First-principles data

* 6H-CdI2 (space group P-3m1): r²SCAN+rVV10 volume per atom 35.9 Å³ per atom [experiment: CdI2 (P3m1): volume = 35.47 Å³/atom (diffraction)]
* Au4YSb (space group F-43m): DFT (r2SCAN) average QTAIM charge of Y 1.89 e, average QTAIM charge of Au -0.42 e, average QTAIM charge of Sb -0.22 e
* Ta2IrS6 (space group C2/m): r²SCAN+rVV10 nearest-neighbour Ta–S distance 2.36 Å, nearest-neighbour Ir–S distance 2.40 Å
* C9H10N4S2 (space group P-1): r²SCAN+rVV10 volume per atom 10.3 Å³ per atom